Simulation summary

TaTiSi (P4/nmm)
functional: MACE-MPA-0 (machine-learned potential)
remark: doubtful: the cell is unstable against strain in DFT
C44: 85.90 GPa
Hill-averaged Poisson ratio: 0.377

trigonal Ti₂Sn₂S₅Se₃ (P3m1)
functional: rev-vdW-DF2
remark: doubtful: the gap is so narrow that the bands may be crossed or inverted
calculated minimum vertical band gap: 0.242 eV

hexagonal MoMnCu₆ (P-6m2)
functional: MACE-MPA-0 (machine-learned potential)
remark: not the ground state
C44: 43.46 GPa
Hill-averaged Poisson ratio: 0.364
v_L (polycrystal): 4.818 km s⁻¹
transverse elastic wave velocity in the polycrystal: 2.227 km s⁻¹
Debye temperature from elastic constants: 318.4 K

tetragonal ordered CdSe₀.₅Te₀.₅ (P4/nmm)
functional: rev-vdW-DF2
DOS near E_F (about ±0.2 eV): 0.355 states/eV per atom

UHg2 (P6/mmm)
functional: HSE06 hybrid DFT
DOS near E_F (about ±0.2 eV): 0.358 states/eV per atom
spin polarisation near the Fermi level: 9.07 %
largest atomic spin magnetic moment: 2.790 μ_B

tetragonal Ni₃Fe (I4/mmm), on the lattice of Ni3Al
functional: CHGNet 0.3.0 (machine-learned potential)
C44: 63.22 GPa
Hill-averaged Poisson ratio: 0.366
v_L (polycrystal): 4.630 km s⁻¹
transverse elastic wave velocity in the polycrystal: 2.126 km s⁻¹
Debye temperature from elastic constants: 318.4 K
measured: unstrained Ni3Fe (phase not stated): Debye temperature 400 K (calorimetric, approximate value, specific heat)

hexagonal In₃AuAl₃Ge₂ (P-62m), -2.4% biaxial strain in the (10-10) plane
functional: HSE06 hybrid DFT
cell volume per atom: 19.8 Å3/atom

orthorhombic Co₂NiPtAl₄ (Pmm2)
functional: HSE06 hybrid DFT
remark: doubtful
bulk elastic modulus: 166 GPa

orthorhombic Sb₄N₆S (Pnnm)
functional: DFT (PBEsol)
orientationally averaged effective hole mass (harmonic average): 2.105 m_0
arithmetic mean of the Voigt and Reuss shear moduli: 14.96 GPa
E_Hill: 38.67 GPa
Hill-averaged Poisson ratio: 0.292
v_L (polycrystal): 3.444 km s⁻¹

orthorhombic-I ZrO₂ (Pbca), +4.5% shear strain between [010] and [001]
functional: r2SCAN meta-GGA
⟨d_NN⟩: 2.079 angstrom
shortest bond length from Zr to its first coordination sphere: 2.036 angstrom
maximum first-shell bond length around zirconium: 2.261 angstrom

trigonal MoCu₃Al₆ (P3m1)
functional: r2SCAN meta-GGA
DOS near E_F (about ±0.2 eV): 0.329 states/eV per atom

monoclinic AlNF (C2/m)
functional: r2SCAN+rVV10
remark: doubtful: the gap is so narrow that the bands may be inverted
CBM effective mass: 0.55 m_0

BeMnS2 (I-42d)
functional: RS-DDH
calculated minimum vertical band gap: 3.828 eV
largest atomic spin magnetic moment: 4.362 μ_B
median ħω of optical transitions: 8.290 eV

orthorhombic La₂Sc₂HfZrPt₄ (C222)
functional: OFR2
formation energy per atom: -1.00 eV atom⁻¹

orthorhombic NbCoNi (Cmcm)
functional: r2SCAN meta-GGA
bulk elastic modulus: 234 GPa

tetragonal Rh₄Ru₅ (I4/mmm)
functional: r2SCAN meta-GGA
calculated band gap E_g: 0.00 eV

alpha-N (Pa-3), -1.2% uniaxial strain along [110]
functional: rev-vdW-DF2
cell volume per atom: 20.8 Å3/atom

orthorhombic Ca₂Ti₂O₅ (Pmmm)
functional: MACE-MPA-0 (machine-learned potential)
softest optical mode frequency at q = 0 (negative if unstable): -86.33 cm-1

rutile SnO₂
functional: PET-OMat-S (machine-learned potential)
cell volume per atom: 12.6 Å3/atom
measured: volume 11.92 Å³/atom (diffraction)

monoclinic Nb₂As₂P (Cm)
functional: DFT (PBEsol)
DOS near E_F (about ±0.2 eV): 0.522 states/eV per atom

rhombohedral Cr₃Te₄ (R-3)
functional: BEEF-vdW
remark: doubtful: it includes the strain energy of another functional's geometry
formation energy per atom: -0.11 eV atom⁻¹

NbAlMo6 (P4/mmm), +1.5% biaxial strain in the (001) plane
functional: DFT (PBEsol)
calculated band gap E_g: 0.00 eV

hexagonal LiO, +1.5% uniaxial strain along [1-100]
functional: MACE-MPA-0 (machine-learned potential)
cell volume per atom: 8.8 Å3/atom
measured: unstrained LiO (P63/mmc): volume 8.37 Å³/atom (diffraction)

trigonal BaSrSc₄O₈ (P-31m)
functional: WC
remark: doubtful: it includes the strain energy of another functional's geometry
formation energy per atom: -3.25 eV atom⁻¹